DFT results

RhIr7 [Fm-3m] by r2SCAN => volume 14 Å³ per atom
InGa3P2Sb2 [Pm, #6], -3% [100] uniaxial strain by HSEsol => volume 24 Å³ per atom
spinel nickel germanate, biaxially strained by +2% in the (001) plane by r2SCAN => volume 10 Å³ per atom
Nb3MoRu2 [Cmmm, #65], biaxially strained by -0.75% in the (001) plane by r2SCAN => volume 16 Å³ per atom
BaBiAsB2O7 [R3, #146] by MACE-MPA-0+D3(BJ) (machine-learned potential) => volume 14 Å³ per atom
LiBiOSe [P4/nmm, #129], biaxially strained by -0.75% in the (001) plane by r2SCAN+D3(BJ) => volume 17 Å³ per atom
CoNiZnGa [I-4m2, #119] by r2SCAN => volume 12 Å³ per atom
Mg3ZnO4 [P3m1], +1% uniaxial strain along [0001] by BLYP => volume 13 Å³ per atom
CaMg2P2 [P-3m1, #164] by vdW-DF3-opt1 => volume 21 Å³ per atom
AgCuZnSiSe4 [I-4, #82] by HISS => volume 23 Å³ per atom
ScPd2Mg2 [P-3m1, #164] by HSE06 => volume 20 Å³ per atom
Ta3VRh4 [I4/mmm] by r2SCAN => volume 15 Å³ per atom
MgHg3SeTe3 [R3m, #160] by PET-MAD-S 1.6 (machine-learned potential) => volume 33 Å³ per atom
MgYPt2Al2 [P-3m1, #164] by MACE-MPA-0 (machine-learned potential) => volume 18 Å³ per atom
Pb2Zn3CdO6 [C2, #5] by PBEsol+D3(BJ) => volume 13 Å³ per atom
In3GaBi4 [P-4m2, #115] by r2SCAN => volume 37 Å³ per atom
BaSrScAsO6 [F-43m, #216] by HSE06 => volume 12 Å³ per atom
Mo2RhCu [Pmmm, #47] by PET-MAD-S 1.6 (machine-learned potential) => volume 14 Å³ per atom
Cd2SnSiAsSb3 [P1, #1] by HISS => volume 30 Å³ per atom
ZrCu2Sn [P63/mmc] by r2SCAN => volume 17 Å³ per atom
LaInSe2 [R3m, #160] by PBEsol => volume 31 Å³ per atom
zirconium nitride (ZrN) [P-62m, #189] by r2SCAN+rVV10 => volume 13 Å³ per atom; vs experiment: ZrN (Fm-3m): volume = 11.99 Å³/atom (diffraction)
ScRhCuSi [F-43m, #216] by optB88-vdW => volume 15 Å³ per atom
V2Zn2C [R-3m] by PET-OMat-S (machine-learned potential) => volume 13 Å³ per atom
Au3GeS4 [I-42m, #121] by MACE-MPA-0 (machine-learned potential) => volume 22 Å³ per atom
Mg6In2O [P4/mmm] by r2SCAN => volume 19 Å³ per atom
Pt2Cu5Ni [I4/mmm, #139], biaxially strained by -2% in the (100) plane by BEEF-vdW => volume 13 Å³ per atom
MgHfAg4 [Cmmm, #65] by OFR2 => volume 17 Å³ per atom
Cu2IrZn [P4/mmm, #123] by HSE03 => volume 13 Å³ per atom
SrGa2S2Se2 [Cccm, #66] by optB88-vdW => volume 26 Å³ per atom
Nb2V3Fe [R-3m, #166], biaxially strained by +1.5% in the (0001) plane by HSE06 => volume 14 Å³ per atom
wolframite-type magnesium molybdate [P2/c, #13], at 2 gigapascals by BLYP => volume 11 Å³ per atom; vs experiment: MgMoO4 (C2/m) at ambient pressure: volume = 13.23 Å³/atom (293 K, diffraction)